Simulation summary

monoclinic Ni5AgCu4Bi2 in Cm by hybrid DFT (HSE06) → cell volume per atom 13.8 A^3/atom
monoclinic lutetium pyrosilicate in C2/m, pressure: 4.5 GPa by WC → electron effective mass 0.48 m_e
rhombohedral ordered LuTe0.5S0.5 in R3m by PET-OMat-S (machine-learned potential) → cell volume per atom 23.3 A^3/atom
trigonal Ag8Cu in P-3m1 by SevenNet-l3i5 (machine-learned potential) → GH 23.65 GPa, VRH Young's modulus 65.58 GPa, elastic tensor component C11 134.8 GPa, elastic tensor component C12 81.36 GPa, elastic tensor component C13 74.12 GPa, elastic tensor component C33 139.3 GPa
orthorhombic Ta5Bi in Cmmm by PET-MAD-S 1.6 (machine-learned potential) → lowest zone-centre optic mode frequency (negative when imaginary) 52.97 cm⁻¹
hexagonal ZrCo6P4 in P-6m2 by DFT (r2SCAN) → ΔHf -0.69 eV/atom
brookite titanium dioxide in Pbca by Buckingham (force field) → cell volume per atom 10.6 A^3/atom; vs measured: volume = 10.72 Å³/atom (diffraction)
tetragonal Au3Cd in I4/mmm, +1% axial strain in the [110] direction by DFT-PBEsol → DOS within ~0.2 eV of EF 0.289 states/eV per atom, Fermi velocity averaged over the Fermi surface 12.99 10⁵ m/s, elastic strain energy 0.515 meV atom⁻¹, uniaxial tensile stress (negative in compression) 0.801 GPa
rhombohedral Ce2Zn17 in R-3m by DFT-PBEsol → magnetic moment 0.07 μ_B/atom
monoclinic CrPtPdNi in P2/m by DFT-PBEsol (remark: not the ground state) → magnetic moment 0.81 μ_B/atom
hexagonal KNbS2 in P-6m2 by vdW-DF-C09 → ΔHf -1.58 eV/atom
Ti4IrZn3 in Pmmm by DFT-PBEsol → crystallographic density Dx 8.177 g cm⁻³, average nearest-neighbor distance ⟨dNN⟩ 2.686 Å, lattice parameter a 3.546 Å, cell parameter along the b axis 4.080 Å, lattice constant c 8.138 Å, average first-shell bond length around the Ti site 2.843 Å
rhombohedral TiCuB in R-3m by PET-OMat-S (machine-learned potential) → compression modulus 147 GPa
orthorhombic Ni8Zn5HgGe2 in Cmmm by MGGAC → DOS within ~0.4 eV of EF 0.469 states/eV per atom
monoclinic Co2Pt2NiAl in C2/m, +3% axial strain in the [001] direction by DFT-PBEsol → cell volume per atom 12.6 A^3/atom
rhombohedral hexabromodisilane in R-3, with the lattice vectors of SiI3 by r2SCAN+D3(BJ) (remark: doubtful) → directional harmonic mean hole mass ⟨1/mh*⟩⁻¹ 2.409 m_e